- tetragonal Mg2CdZnO4 in I-42m, No. 121: r²SCAN+D3(BJ) static permittivity 7
- tetragonal ordered AlP0.5As0.5 in I-42d, No. 122: PBEsol static permittivity 11
- zinc blende MgSe, -1.2% equibiaxial strain in (111): r²SCAN+D3(BJ) static permittivity 6
- Li2BeSiTe4 in I-4, at 4 GPa: PBEsol static permittivity 9
- Mg2CdSe2Te in Cmc21, -3% uniaxial strain along [100], other dimensions held: PBEsol static permittivity 8
- triclinic RbLi2InBr5Cl in P1, No. 1: PBEsol static permittivity 7
- FrAlTe2 in P63/mmc: PBEsol (remark: doubtful) static permittivity 16
- trigonal BaV2PdO8 in P-3, No. 147, +1% equibiaxial strain in (11-20): r²SCAN static permittivity 12
- Ga3AlN4 in R3m: PBEsol static permittivity 10
- K3NbS4 in I-43m, on the lattice of Tl3NbS4: r²SCAN static permittivity 9
- cubic Ca2AlTaO6 in Fm-3m, No. 225: r²SCAN static permittivity 112 [measured: Ca(Al0.5Ta0.5)O3 (alloy, perovskite, P21/c): static permittivity = 20 (ceramic, microwave frequency)]
- tetragonal Ga2Te5 in I4/m, No. 87: r²SCAN static permittivity 22
- Zn3CdC4N8 in R-3m: PBEsol static permittivity 17
- CaSiAs2 in I-42d: PBEsol (remark: doubtful) static permittivity 25
- monoclinic Cs4AuCuAs2 in C2/m, No. 12, uniaxial strain ∥ [100]: -1.5%: r²SCAN static permittivity 12
- tetragonal K2MgGeSe4 in I-42m, No. 121, +3.6% equibiaxial strain in (110): PBEsol static permittivity 9
- rhombohedral H4PbNCl3 in R3, No. 146, at p = 12 GPa: PBEsol static permittivity 9
- cubic LiScRhAs in F-43m, No. 216: PBEsol (remark: doubtful) static permittivity 29
- monoclinic NaLi3Sr2S4 in Cm, No. 8: r²SCAN static permittivity 9
- monoclinic Cd2Zn2Se3Te in C2, No. 5: r²SCAN (remark: doubtful) static permittivity 10
- KBrF2 in P63/mmc: r²SCAN static permittivity 5
- rutile GeO2, uniaxial strain ∥ [110]: +1%: PBEsol static permittivity 14 [measured: unstrained GeO2 (P42/mnm): static permittivity = 14.5 (single crystal, in the basal plane, infrared reflectance)]
- orthorhombic Cs3InP2 in Ibam, No. 72: r²SCAN (remark: doubtful) static permittivity 12
- cubic Al3BN4 in P-43m, No. 215, +1% equibiaxial strain in (110): r²SCAN static permittivity 10
- trigonal BaSr2Al2MoO9 in P-3m1, No. 164: r²SCAN static permittivity 29
- cubic Fr2AgBiCl6 in Fm-3m, No. 225: PBEsol static permittivity 12
- tetragonal Zn2GeSiP4 in I-4, No. 82: PBEsol (remark: doubtful) static permittivity 13
- monoclinic Sr2KTl3O4 in Cm, No. 8: r²SCAN+D3(BJ) static permittivity 16
- hexagonal RbSrCO3F in P-6m2, No. 187: r²SCAN static permittivity 7
- CaZn3W4O16 in P2: PBEsol static permittivity 19
- Rb2OsO2F4 in C2/m: r²SCAN static permittivity 7
- trigonal LiRhS2 in P-3m1, No. 164: r²SCAN static permittivity 17